Compound & Space group & Functional & Remark & Result & experiment \\
\hline
NaV₂O₄ & C2/c, monoclinic & MS2 & - & a-axis lattice constant 11.691 Å; unit-cell edge length b 5.865 Å; c 4.952 Å; crystallographic angle β 104.95 deg & - \\
manganese phosphorus trisulfide (MnPS₃) & C2/m, monoclinic & RPBE & it relaxed far from the starting structure & E_form -0.41 eV atom⁻¹ & - \\
CsCl-type LuPd & Pm-3m & MACE-MPA-0 (a learned potential that was trained on PBE), at its own relaxed structure and not DFT's & - & volume per atom 20.4 Å³/atom & volume = 20.04 Å³/atom (diffraction) \\
Mn15Si26 & I-42d & DFT-LDA & - & theoretical band gap Eg 0.00 eV & band gap = 0.7 eV (single crystal, thermal gap, extrapolated to 0 K, corrected for MnSi precipitates, resistivity vs temperature) \\